Calculated properties

Formula & Symmetry & Method & Remark & B0 [GPa] & experiment \\
\hline
ordered Mg0.25Cd0.5Zn0.25Te & P-42m & AM05 & - & 44 & - \\
vanadium(III) nitride & I4_1md & DFT (r2SCAN) & - & 356 & VN (Fm-3m): bulk modulus 267.7 GPa (film, from elastic constants measured by line-focus acoustic microscopy) \\
HfIr5Sn4 & P4/mmm & PET-OMat-S (machine-learned potential) & - & 167 & - \\
Sr3SnS & Pm-3m & optB86b-vdW & - & 35 & - \\
scandium sesquioxide & P6_3/mmc & DFT (PBEsol) & - & 174 & Sc2O3 (Ia-3): bulk modulus 189 GPa (powder, equation of state) \\
Sr3MnO & Pm-3m & DFT (PBEsol) & - & 38 & - \\
MgCdCu3Ga & P63mc & DFT (r2SCAN) & - & 107 & - \\
LiTcO4 & Cmcm & DFT (PBEsol) & - & 26 & - \\
Nb5Cd2 & I4/mmm & PET-OMat-S (machine-learned potential) & - & 105 & - \\
ordered Li3As0.5Sb0.5 & P-6m2 & DFT (LDA) & - & 35 & - \\
ZrTi2Pt3Si3 & P3m1 & PET-OMat-S+D3(BJ) (machine-learned potential) & - & 172 & - \\
In3Cu2Co2Sb3 & P3m1 & DFT (PBEsol) & - & 93 & - \\
PdCo6 & C2/m & EAM (force field) & - & 175 & - \\
Co8Pt & I4/mmm & DFT (r2SCAN) & - & 202 & - \\
Hf2N2Se & Immm & optB86b-vdW & - & 134 & - \\
NbFeAs & P-62m & DFT (r2SCAN) & not the ground state; doubtful: it relaxed to a cell whose proportions differ from the given one's by over 8% & 186 & - \\
Mo4N3 & C2/m & DFT (r2SCAN) & - & 333 & - \\
Ba2TiSnO6 & P4/mmm & DFT (PBEsol) & - & 165 & - \\
Fe2Ni9Pb & P4/mmm & DFT (r2SCAN) & - & 188 & - \\
Zr6FeMg5 & Immm & PET-OMat-S (machine-learned potential) & - & 72 & - \\
MgZr3As & Pm-3m & DFT (PBEsol) & - & 92 & - \\
ordered Au2Te0.5Se2.5 & I4/m & MACE-MPA-0 (machine-learned potential) & - & 83 & - \\
BaZnGa2Ge & C2 & PET-OMat-S (machine-learned potential) & - & 46 & - \\
AlMnNi2C & P4/mmm & PET-OMat-S (machine-learned potential) & - & 222 & - \\